Ba3SiB4F22 [P1, no. 1] by G0W0 with the Bethe-Salpeter equation (from r2SCAN) → computed E_g^opt (G0W0+BSE) 11.30 eV, lowest direct excitonic transition energy from G₀W₀ and the Bethe–Salpeter equation 11.30 eV, computed exciton binding energy E_b accounted for in the optical band gap 1.72 eV
t-ZrO2 by G0W0 with the Bethe-Salpeter equation (from r2SCAN) (remark: estimated for the indirect exciton, with the direct one at 5.77 eV) → computed E_g^opt (G0W0+BSE) 5.68 eV [lab value: band gap 5.8 eV (tetragonal)]
ordered Ge0.75Si0.25O2 [P3221, no. 154] by G0W0 with the Bethe-Salpeter equation (from r2SCAN) → computed E_g^opt (G0W0+BSE) 6.48 eV, lowest direct excitonic transition energy from G₀W₀ and the Bethe–Salpeter equation 6.54 eV, computed exciton binding energy E_b accounted for in the optical band gap 0.84 eV
CsRb4GeO3N2H3 [P-1, no. 2] by G0W0 with the Bethe-Salpeter equation (from r2SCAN) → computed E_g^opt (G0W0+BSE) 3.14 eV, lowest direct excitonic transition energy from G₀W₀ and the Bethe–Salpeter equation 3.15 eV, computed exciton binding energy E_b accounted for in the optical band gap 0.77 eV
palmierite-type V2Sr3O8 by G0W0 with the Bethe-Salpeter equation (from r2SCAN) (remark: estimated for the indirect exciton, with the direct one at 4.23 eV) → computed E_g^opt (G0W0+BSE) 4.05 eV [lab value: optical gap 3.75 eV (powder, diffuse reflectance edge)]
LiScGeS4 [Pnma] by G0W0 with the Bethe-Salpeter equation (from r2SCAN) → computed E_g^opt (G0W0+BSE) 2.91 eV, lowest direct excitonic transition energy from G₀W₀ and the Bethe–Salpeter equation 2.93 eV, computed exciton binding energy E_b accounted for in the optical band gap 0.38 eV
RbBaNbO4 [P21/c] by G0W0 with the Bethe-Salpeter equation (from r2SCAN) → computed E_g^opt (G0W0+BSE) 5.73 eV, lowest direct excitonic transition energy from G₀W₀ and the Bethe–Salpeter equation 5.73 eV, computed exciton binding energy E_b accounted for in the optical band gap 0.92 eV